First-principles data

DFT (r2SCAN) predicts that TlCuZn6Be6S14 (R3, No. 146) has an average volume per atom of 17.6 Å³ per atom.
r²SCAN+U gives CuBe4CoO6 (P63/mmc) an average volume per atom of 7.8 Å³ per atom.
DFT (r2SCAN) predicts that Sc3As (Cmcm, No. 63) has an average volume per atom of 21.0 Å³ per atom.
DFT (r2SCAN) predicts that Ba7Zn2Bi (P1) has an average volume per atom of 48.6 Å³ per atom.
DFT (r2SCAN) predicts that Ba4NiO5 (I4/m, No. 87) has an average volume per atom of 18.5 Å³ per atom.
DFT (r2SCAN) predicts that Na2Li2Sr2CaSi2N6 (P1, No. 1) has an average volume per atom of 13.5 Å³ per atom.
DFT (r2SCAN) gives BaHfGe2O7 (P21/c, No. 14) an average volume per atom of 15.2 Å³ per atom.
DFT (r2SCAN) predicts that KC3ON4H (P21/c, No. 14) has an average volume per atom of 11.8 Å³ per atom.
r²SCAN+U gives manganese(II) aluminate spinel an average volume per atom of 9.9 Å³ per atom.
r²SCAN+rVV10 predicts that MgZn2BeTe4 (I-4) has an average volume per atom of 27.8 Å³ per atom.
r²SCAN+rVV10 predicts that CdCO2I2 (P-1) has an average volume per atom of 25.8 Å³ per atom.
DFT (r2SCAN) gives Ti2CN (I41/amd, No. 141) an average volume per atom of 9.8 Å³ per atom.
r²SCAN+rVV10 predicts that CuNiVO4 (Cmcm, No. 63) has an average volume per atom of 10.5 Å³ per atom.
In experiments on SrCu2GeS4 (P32), the volume is 20.81 Å³/atom (diffraction). HSE06+D3 gives SrCu2GeS4 (I-42m) an average volume per atom of 19.4 Å³ per atom.
r²SCAN+U predicts that CuMg11Ni12O24 (Cm, No. 8) has an average volume per atom of 9.2 Å³ per atom.
DFT (r2SCAN) predicts that ScZr2Ni2 (C2/m, No. 12) has an average volume per atom of 18.0 Å³ per atom.
DFT (r2SCAN) gives Be3WO4N4F4 (Pna21, No. 33) an average volume per atom of 13.2 Å³ per atom.
r²SCANh gives Rb32AcTi7O31F (P1, No. 1) an average volume per atom of 21.8 Å³ per atom.
DFT (r2SCAN) gives MnFeNi4Rh2 (P4/mmm, No. 123) an average volume per atom of 12.0 Å³ per atom.
DFT (r2SCAN) gives B1 chromium monocarbide an average volume per atom of 8.9 Å³ per atom.
Experiment gives SO2 (Aea2) a volume of 18.45 Å³/atom (143 K, diffraction). DFT (r2SCAN) predicts that SO2 (sulfurous anhydride) (Aea2, No. 41) has an average volume per atom of 18.4 Å³ per atom.
r²SCAN+rVV10 predicts that MgCdBe2Te4 (I-4) has an average volume per atom of 27.6 Å³ per atom.
DFT (r2SCAN) gives WRe5Ga6Si6 (Cmm2, No. 35) an average volume per atom of 13.7 Å³ per atom.
DFT (r2SCAN) gives CeNiZn (P-62m, No. 189) an average volume per atom of 18.0 Å³ per atom.